Simulation summary

We ran DFT-PBEsol on As1 Bi1 K2 Na4 [No. 25] and found that its incompressibility is 14 GPa. When Ba1 Li3 [No. 47] is calculated with DFT-PBEsol, the Poisson's ratio from the Hill-averaged bulk and shear moduli is 0.211, the polycrystalline P-wave velocity is 3.139 km s⁻¹, the v_t (polycrystal) is 1.899 km s⁻¹ and the Debye temperature (elastic) is 201.5 K. When Mo1 W3 Zr6 [No. 38] is calculated with PBEsol+DMFT, the calculated bandgap energy is 0.00 eV. When Ba1 Br1 Se1 [No. 71] (uniaxially strained by -4.5% along [010], zero transverse strain) is calculated with DFT (LDA), the strain-induced change in total energy is 9.564 meV/atom and the uniaxial stress (+ tensile, − compressive) is -1.960 GPa. We ran r2SCAN+SOC on Au1 C2 Hf4 Si1 [No. 187] and found that its enthalpy of formation is -0.86 eV atom⁻¹. We ran DFT-PBEsol on Cd2 Pb4 S3 Se3 [No. 5] (remark: doubtful: it relaxed to a cell whose proportions differ from the given one's by over 8%) and found that its enthalpy of formation is -0.52 eV atom⁻¹. We ran HSE06+D3(BJ) on K3 O4 Sr2 Tl1 [No. 8] and found that its m_h* (harmonic average over directions) is 2.067 m₀. When Al3 As2 B1 N2 [No. 156] is calculated with DFT-PBEsol, the density of states N(E) averaged over approximately E_F ± 0.2 eV is 0.304 states/eV per atom. We ran PBEsol+DMFT on Ga1 Ni1 Ta1 [No. 107] and found that its max. long-lived d moment (PM state) is 0.054 Bohr magnetons, its largest instantaneous d-shell magnetic moment is 1.017 Bohr magnetons and its quasiparticle mass enhancement is 1.155. When Cu1 Pd2 Sc1 [No. 123] is calculated with DFT-HSE06, the density of states N(E) averaged over approximately E_F ± 0.2 eV is 0.264 states/eV per atom and the Fermi-surface average of v_F is 4.099 10⁵ m/s. When F6 Ga1 Sn1 Tl1 [No. 143] is calculated with DFT-PBEsol, the ε(0) is 20.9. We ran DFT-r2SCAN on Ca1 Ir2 Zr2 [No. 139] (-3% equibiaxial strain in (001)) and found that its lattice parameter a is 4.374 angstrom, its c-axis lattice parameter is 11.36 angstrom, its ρ is 9.275 g/cm³, its mean distance to the closest neighbouring atom is 2.776 angstrom, its shortest center-to-vertex distance in the Ca coordination polyhedron is 3.352 angstrom and its longest Ca–X distance (X = first-shell neighbor) is 3.584 angstrom. We ran DFT-HSE06 on Mo8Si3Ge [P422] and found that its volume is 14.4 Å3/atom. When Au1 Cu2 In1 Sn8 [No. 139] is calculated with TM, the calculated bandgap energy is 0.00 eV. When Ag3 Nb1 S4 [No. 217] is calculated with DFT-PBEsol, the m_h* (harmonic average over directions) is 0.821 m₀. When Au3 Ni1 [No. 123] is calculated with OFR2, the volume is 15.4 Å3/atom. When O8 Pb6 Si1 [No. 216] is calculated with r2SCAN+rVV10, the m_h* (harmonic average over directions) is 1.982 m₀. When Ga1 La2 Si2 [No. 127] is calculated with DFT-PBEsol, the incompressibility is 65 GPa. When BaCaBiTaO6 [Cm] is calculated with DFT-r2SCAN, the ρ is 7.412 g/cm³, the mean distance to the closest neighbouring atom is 2.110 angstrom, the lattice parameter a is 10.19 angstrom, the lattice parameter b is 5.960 angstrom, the c-axis lattice parameter is 5.955 angstrom and the lattice angle β of the conventional cell is 124.8 °. We ran DFT-r2SCAN on CaScAu2Ga2 [P-3m1] (at 8 GPa) and found that its density of states N(E) averaged over approximately E_F ± 0.2 eV is 0.354 states/eV per atom. We ran DFT-HSE06 on Ba1 Ca2 F6 [No. 71] and found that its calculated bandgap energy is 8.92 eV. When Cl2 Cs2 F3 Zn1 [No. 65] is calculated with DFT-PBEsol (remark: doubtful: the cell and its end members may not have kept one structure), the mixing energy relative to Cs2ZnF5 and Cs2ZnCl5 in the P4/mmm structure is -39.39 meV/atom. When Al1 Ba1 Ga1 Po4 [No. 23] is calculated with DFT-HSE06, the calculated min. direct gap is 1.476 eV. When Al2 Ni4 Y1 Zr1 [No. 187] (in the ScZrNi4Al2 lattice) is calculated with DFT-PBEsol, the ab-plane electron-phonon resistivity at 300 K is 18.03 μΩ cm, the phonon contribution to the c-axis resistivity at 300 K is 30.43 μΩ cm, the electron-phonon coupling parameter is 0.343 and the 300 K electron mean free path is 5.489 nm. We ran DFT-PBEsol on C3 Mg2 [No. 12] (-1.5% equibiaxial strain in (100)) and found that its strain-induced change in total energy is 2.353 meV/atom and its average in-plane stress (tensile positive) is -2.391 GPa. We ran DFT-r2SCAN on V2WMo [Fm-3m] (on the lattice of Ta2WMo) and found that its density of states N(E) averaged over approximately E_F ± 0.2 eV is 1.052 states/eV per atom and its Fermi-surface average of v_F is 4.627 10⁵ m/s. We ran DFT-PBEsol on Ti1 Zn2 Zr1 [No. 123] and found that its incompressibility is 122 GPa. We ran MS2 on Fe1 Nb2 [No. 164] and found that its calculated bandgap energy is 0.00 eV. We ran DFT-HSE06 on Al3 In4 N1 P6 [No. 160] and found that its calculated bandgap energy is 0.41 eV. We ran DFT-r2SCAN on orthorhombic Bi2SiO5 [No. 36] and found that its ε(0) is 34.6. Experimentally, Bi2SiO5 (Cmc21) has a static permittivity of 30 (orthorhombic). We ran revM06 on Bi2 S1 Se1 Te1 [No. 11] and found that its calculated min. direct gap is 2.337 eV. We ran DFT-PBEsol on chalcopyrite MgSiP2 [No. 122] (remark: doubtful) and found that its average ε_∞ is 8.889 and its long-wavelength refractive index n_∞ averaged over polarisation directions is 2.981. Experimentally, it has an electronic permittivity of 7.622 (single crystal, along c, ellipsometry).